Computed values

crystal	symmetry	system	experiment	functional	remark	IP [eV]
K$_{2}$Ga$_{2}$Sb$_{2}$O$_{7}$(0001) surface	P-3m1, trigonal	-	-	r2SCAN	-	5.01
rock-salt BaSe(100) surface	Fm-3m, cubic	-	BaSe (cubic, Fm-3m): ionisation energy 4.7 eV (298 K, photoelectric threshold)	r2SCAN+rVV10	-	4.47
rock-salt SrO(100) surface	Fm-3m, cubic	-	-	r2SCAN	-	3.75
LiMgSbO$_{4}$(001) surface	P4$_{1}$22, tetragonal	-	-	r2SCAN+rVV10	-	6.83
Li$_{2}$Ta$_{4}$O$_{11}$(10-14) surface	R-3c, rhombohedral	-	-	r2SCAN	-	5.92
ZnInAsS(11-20) surface	R3m, rhombohedral	-	-	r2SCAN+rVV10	-	5.27
CsNdCdTe$_{3}$(010) surface	Cmcm, orthorhombic	-	-	r2SCAN+rVV10	4f levels left out	3.10
orthorhombic perovskite NaUO$_{3}$(101) surface	-	-	-	r2SCAN	-	2.96
MgAs$_{2}$(100) surface	Pna2$_{1}$, orthorhombic	-	-	r2SCAN	-	4.67
Li3MoO4	P-1	(10-1) surface	-	r2SCAN	-	4.51
Si$_{2}$N$_{3}$H(110) surface	Cmc2$_{1}$, orthorhombic	-	-	r2SCAN+rVV10	-	6.70
AlAsO$_{3}$(0001) surface	R-3, rhombohedral	-	-	r2SCAN	-	6.00
ZrTaN3	Pnma	(100) surface	-	r2SCAN	-	5.67
AgCdInS$_{3}$(010) surface	Cm, monoclinic	-	-	r2SCAN+rVV10	-	6.06
MnTe(110) surface	F-43m, cubic	-	MnTe (P63mc): ionisation energy 5 eV (film, UPS work function plus XPS valence-band maximum)	r2SCAN+rVV10	-	5.82
Zn5TeSe4	R3m	(11-20) surface	-	r2SCAN+rVV10	-	5.61
RbScO2	P63/mmc	(0001) surface	-	r2SCAN	-	1.27
BeCdGe$_{2}$P$_{4}$(100) surface	I-4, tetragonal	-	-	r2SCAN	-	5.25
Pb$_{2}$TeO$_{5}$(100) surface	C2/c, monoclinic	-	-	r2SCAN+rVV10	-	5.96
GeSi$_{2}$As$_{3}$(20-1) surface	C2/m, monoclinic	-	-	r2SCAN+rVV10	-	5.31
AlPSe$_{2}$S$_{2}$(20-1) surface	C2, monoclinic	-	-	r2SCAN	-	6.26
BaCa$_{2}$P$_{2}$(10-11) surface	P-3m1, trigonal	-	-	r2SCAN+rVV10	-	3.39
CaBePH	P3m1	(11-20) surface	-	r2SCAN	-	4.74
scheelite-type CaMoO$_{4}$(001) surface	I4$_{1}$/a, tetragonal	-	-	r2SCAN	-	7.74
LaAgO$_{2}$(01-12) surface	R-3m, rhombohedral	-	-	r2SCAN	-	4.80
CaCu$_{2}$O$_{2}$(100) surface	I4$_{1}$/amd, tetragonal	-	-	r2SCAN+rVV10	-	4.00
SrNb$_{2}$O$_{6}$(001) surface	C2/c, monoclinic	-	-	r2SCAN	-	7.10
BaMg$_{2}$P$_{2}$(10-11) surface	P-3m1, trigonal	-	-	r2SCAN	-	3.75
cubic ZrV$_{2}$O$_{7}$(100) surface	Pa-3, cubic	-	-	r2SCAN+U	-	8.79
MnAgF6 (010)	P-1	-	-	r2SCAN	-	9.06
InGa$_{7}$O$_{12}$(110) surface	P-1, triclinic	-	-	r2SCAN	-	7.13
Ca[B(OH)$_{4}$]$_{2}$·2H$_{2}$O(100) surface	P2/c, monoclinic	-	-	r2SCAN+rVV10	-	7.96